Simulation summary

K1 Li1 O8 Ti4 (F$\bar{4}$3m); RPBE (remark: doubtful: it includes the strain energy of another functional's geometry); formation energy from the elements -2.62 eV per atom
K2SeBr6 (Fm-3m), +2% uniaxial strain along [111], other dimensions held; PBE+D3 (remark: doubtful); hole effective mass (harmonic mean over directions) 1.093 m_0
boron nitride, free-standing 2D crystal, isotropic in-plane strain of -1.5%; MACE-MPA-0 (machine-learned potential); strain energy per atom 10.43 meV per atom; avg. in-plane σ$_{2D}$ (tension > 0) -4.232 N/m
cubic indium(III) phosphide (F$\bar{4}$3m); LDA (remark: without LO-TO splitting); highest optical phonon frequency at Γ 302 cm⁻¹; vs measured: highest zone-centre phonon 302 cm⁻¹ (zinc blende, confocal micro-Raman)
LuScTa2O8 (Cm), -1% uniaxial strain along [100]; PET-MAD-S 1.6 (machine-learned potential); strain energy per atom 0.852 meV per atom; uniaxial tensile stress (negative in compression) -1.923 GPa
HfZrO4 (Pmmn); SevenNet-l3i5+D3(BJ) (machine-learned potential); bulk elastic modulus 177 GPa
O5 W1 Zr1 (I4mm); PET-OMat-S (machine-learned potential) (remark: without LO-TO splitting); highest optical phonon frequency at Γ 977 cm⁻¹
O10 Ta3 V1 (Pm), at 8 GPa; mBJ; calculated band gap 1.39 eV
Al1 Cu2 Ga1 O4 (P$\bar{3}$m1), keeping the Cu$_2$InAlO$_4$ lattice; PBEsol; m$_e$* 0.48 m_0
Ir2 Ni1 Pt1 Si4 (Pm); PBE; minimum first-shell coordination distance d$_{min}$ of Pt 2.420 angstrom; largest Pt–ligand distance in the first coordination shell 2.968 angstrom
N1 Sc3 Se3 (P$\bar{6}$2m), uniaxially strained by -1.5% along [11$\bar{2}$0]; PBEsol; cell parameter a 6.646 angstrom; lattice parameter c 3.561 angstrom; ρ 4.754 g/cm^3; avg. NN distance r$_{NN}$ 2.304 angstrom; minimum first-shell coordination distance d$_{min}$ of N 1.911 angstrom; largest N–ligand distance in the first coordination shell 1.918 angstrom
C1 Cd4 Cl4 (I4/mmm); PBEsol; formation energy from the elements -0.31 eV per atom
As7 La2 Ni9 V3 (P$\bar{6}$); PBE; formation energy from the elements -0.63 eV per atom
face-centered cubic aluminium, at 12 GPa; SevenNet-l3i5 (machine-learned potential); mean atomic volume 14.7 Å^3/atom; vs measured: Al (Fm-3m) at ambient pressure: volume 16.60 Å³/atom (diffraction)
C1 N3 Nb4 (P$\bar{3}$m1), -1.6% equibiaxial strain in (11$\bar{2}$0); PBE; calculated band gap 0.00 eV
Al1 N2 Sc1 (P$\bar{6}$m2), sheared by +3% between the [1$\bar{1}$00] and [0001] axes; LDA; lowest ω$_{opt}$(Γ) (< 0 if imaginary) -54.35 cm⁻¹; average high-frequency dielectric constant 6.275
Al1 Sc1 (Fd$\bar{3}$m); WC; mean density of states in a window of roughly ±0.2 eV centred on E$_F$ 1.260 states/eV per atom; average v$_F$ 2.867 10⁵ m/s
BaSrDyTaO6 (F-43m); SevenNet-l3i5 (machine-learned potential); formation energy from the elements -3.15 eV per atom
Na3 O9 S2 V1 (P2$_1$/m); PBE+U; largest single-site spin moment (m$_{max}$) 1.910 Bohr magnetons
Nb1 S2 Se2 W1 (P3m1), (0001)-plane biaxial strain: -2.4%, cell clamped out of plane; LDA; mean density of states in a window of roughly ±0.2 eV centred on E$_F$ 0.466 states/eV per atom
As1 Cd2 I1, free-standing 2D crystal; LDA (remark: doubtful); ionization potential 4.21 eV
LuScMn4O8 (C2/m); PBEsol (remark: not the ground state); mean density of states in a window of roughly ±0.4 eV centred on E$_F$ 0.305 states/eV per atom; near-E$_F$ spin polarization 71.18 %
bcc niobium metal; GFN1-xTB (tight binding); G$_{VRH}$ 33.96 GPa; Young's modulus (Voigt–Reuss–Hill average) 91.63 GPa; C$_{11}$ 142.3 GPa; C$_{12}$ 80.74 GPa; C$_{44}$ 36.24 GPa; vs measured: shear modulus 38 GPa (bcc), Young's modulus 104.9 GPa (bcc), C11 240.2 GPa (single crystal), C12 132 GPa (bcc), C44 28.73 GPa (bcc, single crystal, 300 K)
Se2 Ta3 (Aem2); MACE-MPA-0 (machine-learned potential); G$_{VRH}$ 15.75 GPa; Young's modulus (Voigt–Reuss–Hill average) 39.55 GPa